First-principles data

Al6N2P3Sb (space group Pm) by SCAN (remark: doubtful: it includes the strain energy of another functional's geometry) -> enthalpy of formation -0.65 eV/atom
rhombohedral Li2SiSO6 (space group R3) by DFT (r2SCAN) -> atomic volume 8.3 Å3/atom
monoclinic C8H18N2O4 (space group C2/m) by PET-OMat-S+D3(BJ) (machine-learned potential) (remark: without LO-TO splitting) -> highest Γ-point phonon frequency 3076 cm-1
tetragonal LaCrO4 (space group I41/a), constrained to the LaMoO4 lattice by DFT (PBEsol) -> DOS near EF (about ±0.4 eV) 0.392 states/eV per atom, spin polarization around the Fermi energy 95.71 %, max. atomic spin moment ms 0.741 μ_B
trigonal PbCd2Se2Te (space group P3m1) by DFT (r2SCAN) -> enthalpy of formation -0.57 eV/atom
monoclinic Ge5Se2I6 (space group C2/m) by rev-vdW-DF2 -> atomic volume 31.2 Å3/atom
hexagonal Nb6CuAsP (space group P-6), ε_biax = -1.2% in the (0001) plane by DFT (PBEsol) -> DOS near EF (about ±0.2 eV) 0.842 states/eV per atom, elastic strain energy 3.485 meV per atom, average in-plane stress (σxx + σyy)/2 (tensile > 0) -3.064 GPa
orthorhombic Co7Pt (space group Fmm2) by DFT (PBEsol) -> D_calc 11.43 g/cm3, ⟨dNN⟩ 2.460 angstrom, a-axis length 5.022 angstrom, unit-cell edge length b 8.074 angstrom, lattice constant c 8.704 angstrom, average nearest-neighbor distance at the 12-coordinate Co site 2.497 angstrom
trigonal Sn3Sb2Se6 (space group P-31m) by PET-MAD-S 1.6 (machine-learned potential) -> enthalpy of formation -0.29 eV/atom
trigonal ZrO2 (space group P3121) by TPSS -> calculated direct gap Eg,dir 5.079 eV; vs experiment: ZrO2 (monoclinic, P21/c): smallest direct gap = 5.3 eV (electron energy loss spectroscopy)
trigonal RuAg2Cu3 (space group P3m1) by DFT (PBEsol) (remark: doubtful) -> spin polarization around the Fermi energy 1.06 %
orthorhombic ZrCoGe (space group Pnma), [010] axis strained uniaxially by -1% by HISS -> calculated electronic band gap 0.00 eV
cubic KBaAs (space group F-43m) by DFT (r2SCAN) -> atomic volume 39.6 Å3/atom
trigonal InMnGaF6 (space group P312) by MS2 -> net magnetic moment μ 0.56 μB per atom
tetragonal HfMoN2 (space group P4/mmm) by MACE-MPA-0 (machine-learned potential) -> atomic volume 11.1 Å3/atom
trigonal CdZn5S5Se (space group P3m1) by RS-DDH -> calculated electronic band gap 2.68 eV
MgNi8 (space group I4/mmm), spins alternating (001) planes by DFT (r2SCAN) (remark: doubtful: it includes the strain energy of another functional's geometry) -> total energy minus that of the run with ferromagnetic starting moments 52.09 meV per Ni atom
triclinic SiO2 (space group P1) by hybrid DFT (HSE06) -> electron band mass 0.58 mₑ; vs experiment: SiO2 (amorphous): electron mass = 0.5 m_e (film, tunnelling effective mass, thermally grown thin oxide, Fowler-Nordheim tunnelling)
cubic Rh7Zn (space group Fm-3m) by N12 -> DOS near EF (about ±0.2 eV) 1.230 states/eV per atom, polycrystalline shear modulus in the Voigt-Reuss-Hill approximation 126.5 GPa, Young's modulus (Voigt–Reuss–Hill average) 324.6 GPa, C11 365.2 GPa, C12 190.9 GPa, C44 162.5 GPa
trigonal TiSi3VC5 (space group P3m1) by DFT (r2SCAN) -> enthalpy of formation -0.23 eV/atom
hexagonal PtCd15 (space group P-6m2) by optPBE-vdW -> atomic volume 21.9 Å3/atom
rhombohedral Fe3Zn (space group R-3m) by DFT (PBEsol) -> orbital contribution to the magnetic moment of the most magnetic element 0.033 μ_B
Rh3Tl4 (space group R-3m) by DFT-LDA -> DOS near EF (about ±0.2 eV) 0.681 states/eV per atom
monoclinic BaSr2S3 (space group C2/m) by MACE-MPA-0 (machine-learned potential) -> enthalpy of formation -2.11 eV/atom